Computed values

WAl, (001)-cut slab, ~11 Å thick, outermost Al replaced by Si
functional: DFT (r2SCAN)
work function: 3.73 eV

Cu3Zn [I4/mmm], Ni substituting for Cu (site 2 of 2), 1 in 24
functional: DFT (r2SCAN)
density of states within about 0.4 eV of the Fermi level: 0.285 states/eV per atom

Ga2AlAs2P [F222]
functional: GFN1-xTB (tight binding)
volume: 18.5 Å³ per atom

KCd2F5 [Immm, No. 71], (100)-oriented surface, 3.5 Å thick film
functional: DFT (r2SCAN)
calculated smallest direct gap: 4.325 eV

Cr3C [Pnma], (010) surface, 13.2 Å film
functional: DFT (r2SCAN)
density of states within about 0.2 eV of the Fermi level: 0.895 states/eV per atom

MAX-phase Mo2GaC, point defect Na_Mo, 1-in-16 replacement
functional: DFT (r2SCAN)
lattice constant a: 3.061 Å
lattice constant c: 13.17 Å
mean distance from the doped site to its 3 nearest neighbours: 2.304 Å
change in volume per atom: 0.670 %

HfZr2S4Se2 [P3m1], Lu substituting for Hf, 1 in 4
functional: PET-OMat-S+D3(BJ) (machine-learned potential)
substitution energy: 0.05 eV

Fe3Ir [R-3m, No. 166], (0001)-oriented surface, 4.3 Å thick film
functional: DFT (PBEsol)
mean distance to the nearest neighbour: 2.353 Å
distance between the film's outermost nuclei: 3.356 Å
shortest distance between two atoms: 2.274 Å

Li3NbO4 [I4/mmm, No. 139], (100)-oriented surface, 10.2 Å thick film
functional: DFT (PBEsol)
calculated smallest direct gap: 1.463 eV

TaGe2 [P3212]
functional: DFT (r2SCAN)
lattice constant a: 4.970 Å
lattice constant c: 6.746 Å

gersdorffite-Pca21 (NiAsS), (010)-oriented surface, 11.2 Å thick film
functional: hybrid DFT (HSE06)
density of states within about 0.2 eV of the Fermi level: 0.396 states/eV per atom

Ti2MnIr2NiAl2 [P-4m2, No. 115], point defect Pt_Ir (site 1 of 2), 1-in-8 replacement
functional: r²SCAN+SOC
substitution energy: 0.06 eV

Fe2Pd5 [C2/c, No. 15], (001)-oriented surface, 10.5 Å thick film
functional: DFT (PBEsol)
remark: doubtful: the result may have an error that comes from the set-up or the analysis
largest spin moment on one atom: 3.279 μB

TiNb3Ga2 [Cmmm, No. 65], (010)-oriented surface, 13.0 Å thick film
functional: DFT (r2SCAN)
remark: doubtful: it includes the strain energy of another functional's geometry
surface energy: 1.70 J/m²

ZnVO3 [Cmcm, No. 63], (010)-oriented surface, 15.2 Å thick film
functional: r²SCAN+rVV10
electron affinity: 4.31 eV

SiBiTe3, point defect Sn_Bi in a sheet, 1-in-6 replacement
functional: DFT (r2SCAN)
lattice constant a: 7.310 Å
height between the outermost atoms: 3.998 Å
mean distance from the doped site to its 6 nearest neighbours: 3.116 Å
change in area per atom: -0.696 %

SrIr4In6 [I-42m], (001) surface, 15.0 Å film
functional: MS0
calculated band gap: 0.00 eV

NaLiCa2Tl2Sn2 [P-4m2, No. 115]
functional: hybrid DFT (HSE06)
energy of mixing from NaCaTlSn and LiCaTlSn in the F-43m structure: 0.654 meV/atom

theta-Al2O3 [C2/m], (100) surface, 11.5 Å film
functional: DFT (LDA)
calculated smallest direct gap: 4.564 eV
expt.: bulk Al2O3 (sapphire, R-3c): band gap 8.86 eV (perpendicular orientation)

IrRh2Co3Ni2 [C2/m]
functional: DFT (LDA)
density of states within about 0.4 eV of the Fermi level: 1.531 states/eV per atom
spin polarisation near the Fermi level: -24.32 %
largest spin moment on one atom: 1.472 μB

anatase TiO2, point defect Pd_Ti, 1-in-10 replacement
functional: hybrid DFT (HSE06)
substitution energy: 9.82 eV

Ga4PAs3 [Pm, No. 6], point defect Te_As (site 5 of 6), 1-in-12 replacement
functional: DFT (PBEsol)
remark: doubtful
substitution energy: 1.02 eV

PtCu [I41/amd], (001) surface, 15.2 Å film
functional: r²SCAN+SOC
density of states within about 0.2 eV of the Fermi level: 0.890 states/eV per atom

V2IrTe6 [C2/m, No. 12], (100)-oriented surface, 9.6 Å thick film
functional: hybrid DFT (HSE06)
remark: doubtful
work function: 5.22 eV

RbBaBr3 [Pmmn, No. 59], (100)-oriented surface, 9.8 Å thick film
functional: DFT (PBEsol)
surface energy: 0.23 J/m²

Sr2SbBr [I41/amd, No. 141], (101)-oriented surface, 17.5 Å thick film
functional: DFT (r2SCAN)
electron affinity: 1.53 eV

CaNi4Ga8 [C2/m, No. 12], point defect Zn_Ni, 1-in-8 replacement
functional: DFT (r2SCAN)
substitution energy: 1.02 eV

Cu2GeSe3 [Cmc21, No. 36]
functional: DFT (PBEsol)
formation energy: -0.21 eV per atom
expt.: Cu2GeSe3 (Cc): formation enthalpy -173.9 kJ/mol (powder, 298 K, EMF with a solid Cu+ electrolyte)

NaBa2RuO6 [Fm-3m, No. 225]
functional: hybrid DFT (HSE06)
remark: doubtful: the run may have ended in a false, metastable or unconverged electronic or spin state
density of states within about 0.2 eV of the Fermi level: 0.341 states/eV per atom
spin polarisation near the Fermi level: 100 %

La2RuPt3As4 [P-4m2, No. 115]
functional: DFT (r2SCAN)
lattice constant a: 4.360 Å
lattice constant c: 10.18 Å

GaSe, ultrathin sheet
functional: SCAN
ionization potential: 5.98 eV

Mg3Zn4O7 [C2], neutral O interstitial, 28-atom cell
functional: DFT (r2SCAN)
largest shift of a host atom: 0.677 Å